First-principles data

Na2(OH)I (No. 12)
functional: PBE
formation energy from the elements: -1.28 eV atom⁻¹

lead chlorofluoride (No. 131)
functional: HSE06
formation energy from the elements: -1.63 eV atom⁻¹
experimental value: PbClF (P4/nmm): formation enthalpy -534.7 kJ/mol (298 K)

Lu2Bi2Hf3S12 (No. 1)
functional: HSE06
theoretical min. direct gap: 2.66 eV

MnO2 (Pa-3)
functional: r2SCAN
ρ: 5.67 g/cm3
energy above the lowest-energy combination of other phases: 169 meV per atom
cohesive energy: 4.81 eV atom⁻¹
experimental value: MnO2 (phase not stated): density 4.9 g/cm³ (specific gravity), cohesive energy 1299.1 kJ/mol (298 K)

K3Ca2Y3Se8 (No. 6), gap: HSE06, wavelength: 589, thickness: 500
functional: r2SCAN+rVV10 with independent particles and HSE06's gap, at 589 nm
index of refraction at λ = 589 nm (if hν is below the direct bandgap): 2.41
Δn at 589 nm (for hν < direct E_g): 0.090

Ti3SnV2S4 (No. 187)
functional: PBE
ρ: 5.28 g/cm3
energy above the lowest-energy combination of other phases: 70 meV per atom
cohesive energy: 5.24 eV atom⁻¹
electronic density of states at the Fermi level N(E_F): 0.58 per eV per atom

NaBaNbS4 (No. 82)
functional: r2SCANh
mean atomic volume: 28.4 Å^3/atom

TlSiTe2 (Pbam)
functional: r2SCAN
net magnetization: 0.00 μ_B/atom

Rb2Be3(CN2)4 (C2)
functional: r2SCAN
net magnetization: 0.00 μ_B/atom

PdIrF8 (No. 44)
functional: PBE
highest magnetic moment on any atom: 0.69 μ_B
μ_0M_s: 0.00 T

lutetium oxybromide (No. 166)
functional: r2SCAN
mean atomic volume: 20.6 Å^3/atom
experimental value: LuOBr (P4/nmm): volume 19.73 Å³/atom (293 K, diffraction)

zinc germanium arsenide (No. 115)
functional: TASK
theoretical difference between the minimum direct gap and the fundamental gap with the TASK functional: 0.02 eV

Li2MnS2 (No. 43)
functional: r2SCAN
ρ: 2.42 g/cm3
energy above the lowest-energy combination of other phases: 27 meV per atom
cohesive energy: 3.79 eV atom⁻¹

Mg7Zr3As4Se6 (No. 166), no spin
functional: r2SCAN+rVV10
ρ: 4.97 g/cm3
cohesive energy: 4.30 eV atom⁻¹
electronic density of states at the Fermi level N(E_F): 0.117 per eV per atom

YURh6B2 (No. 225)
functional: PBE
theoretical band-gap energy: 0.00 eV

LiCaRu2P2 (No. 99)
functional: r2SCAN
mean atomic volume: 17.0 Å^3/atom